DFT results

[the RPA on the volume (on PBEsol's orbitals)] vacancy-ordered double perovskite Cs2TeBr6 (space group Fm-3m): volume in the random-phase approximation = 35.79 A^3/atom [measured: volume 35.85 Å³/atom (diffraction)]
[r2SCAN+U] Hg3FeF6 (space group R32): mass density = 7.04 g/cc, energy above the lowest-energy combination of other phases = 156 meV/atom
[PBE] Cs4TlMnS4 (space group I222): mass density = 4.07 g/cc, energy above the lowest-energy combination of other phases = 34 meV/atom, cohesive energy per atom = 2.98 eV/atom
[r2SCAN+U] FeCdO2 (space group C2/m): net spin moment = 0.0 μB per atom
[r2SCAN+rVV10] K2AgP (space group Cmcm): cell volume per atom = 27 A^3/atom [measured: volume 28.14 Å³/atom (diffraction)]
[PBE] BaFe4P12 (space group Im-3): E_f = -0.5 eV/atom
[r2SCAN+rVV10] NpSe2 (space group Immm): cell volume per atom = 25 A^3/atom
[PBE] AlLi7Si2 (space group P21/m): cell volume per atom = 15 A^3/atom